TaAgAl (P4/nmm) by PET-OMat-S (machine-learned potential) → V/N 17.5 Å³/atom
Cs2SrH4 (I4/mmm, #139), lattice fixed to that of Cs2CaH4 by GGA-PBEsol (remark: without LO-TO splitting) → highest phonon wavenumber at q = 0 (without LO–TO splitting) 1339 1/cm
YLiSTe (R-3m, #166) by GGA-PBEsol → V/N 24.2 Å³/atom
CdHg3TeSe3 (Cm, #8) by PET-OMat-S (machine-learned potential) → formation enthalpy -0.28 eV per atom
InGa2Al3P6 (P-4m2, #115), external pressure of 1 GPa by GFN1-xTB (tight binding) → V/N 22.1 Å³/atom
SnSi6C (P3m1, #156) by PET-MAD-S 1.6 (machine-learned potential) (remark: without LO-TO splitting) → highest phonon wavenumber at q = 0 (without LO–TO splitting) 631 1/cm
Ba3Al4O9 (R-3m) by r²SCAN (remark: without LO-TO splitting) → highest phonon wavenumber at q = 0 (without LO–TO splitting) 714 1/cm
CdIr2Sn2 (P-3m1, #164) by MS0 → formation enthalpy -0.11 eV per atom
Ta2AlC MAX phase (P63/mmc) by rMS-RPBEl → V/N 14.3 Å³/atom
SiC (C2/m, #12) by PBE0 → V/N 10.7 Å³/atom; vs experiment: SiC (R3m): volume 10.33 Å³/atom (diffraction)
zincblende BAs, external pressure of 12 GPa by r²SCAN → calculated band gap E_g 1.30 eV; vs experiment: BAs (F-43m) at ambient pressure: band gap 1.8 eV (approximate value)
ScRhNi2 (P4/mmm, #123) by SevenNet-0 (machine-learned potential) → elastic tensor component C44 67.10 GPa, ν_VRH 0.392, polycrystalline longitudinal sound velocity 5.277 km/s, polycrystalline transverse sound velocity 2.222 km/s, Debye characteristic temperature from elastic data 312.5 K
MgSc2C (R-3m, #166) by HSE12s → density of states N(E) averaged over approximately E_F ± 0.2 eV 0.533 states/eV per atom, average Fermi velocity 2.947 10⁵ m/s
Zr2Ni2Sn (Cmmm) by GGA-PBEsol → formation enthalpy -0.60 eV per atom
altaite (PbTe), uniaxial strain ∥ [110]: +2.25%, transverse dimensions constant by PET-OMat-S (machine-learned potential) → energy relative to the unstrained structure 3.330 meV/atom, uniaxial stress (tension positive) 1.303 GPa
alpha-PbO2 (Pbcn), +0.5% uniaxial strain along [100] by HSE12+SOC → calculated direct gap E_g,dir 0.833 eV, energy relative to the unstrained structure 0.109 meV/atom, uniaxial stress (tension positive) 0.510 GPa